Simulation summary

cubic perovskite CsPbF3
functional: PET-OMAD-S (machine-learned potential)
volume: 22.3 Å³/atom
experiment: volume = 21.77 Å³/atom (diffraction)

Tl2SbCl (P-6m2)
functional: rev-vdW-DF2
volume: 30.8 Å³/atom

TiReS4 (P-6m2), under 6 GPa
functional: r2SCAN+rVV10
volume: 16.9 Å³/atom

Mg3Zn2Cd3Se8 (Pm)
functional: LDA
volume: 24.9 Å³/atom